MACE-MPA-0 (machine-learned potential) predicts that W₂Rh₄CuNi (P4/nmm) has a V/N of 14 Å3/atom.

r2SCAN+D3(BJ)-ATM gives Mg₂La₂Sb₂As (I4/mmm) a V/N of 29 Å3/atom.

PBEsol gives Ge2SnSiO8 (Pmmm) (-1% uniaxial strain along [001]) a V/N of 10 Å3/atom.

r2SCAN+D3(BJ) predicts that Zr₂TiS₃Se₃ (R3) (+0.5% [112̄0] uniaxial strain) has a V/N of 23 Å3/atom.

In the lab, PdTe (P63/mmc) shows a volume of 21.17 Å³/atom (diffraction). optB88-vdW predicts that kotulskite (PdTe) (P63/mmc) has a V/N of 23 Å3/atom.

PBEsol gives Nb4VRh5 (P4/mmm) (-0.75% biaxial strain in the (001) plane) a V/N of 15 Å3/atom.

r2SCAN predicts that La₂Ni₄Sb₂CN (C2/m) (-1.5% [010] uniaxial strain) has a V/N of 17 Å3/atom.

Experimentally, Pd3Sn (Pm-3m) has a volume of 15.61 Å³/atom (diffraction). r2SCAN gives Pd₃Sn (Fm3̄m) a V/N of 16 Å3/atom.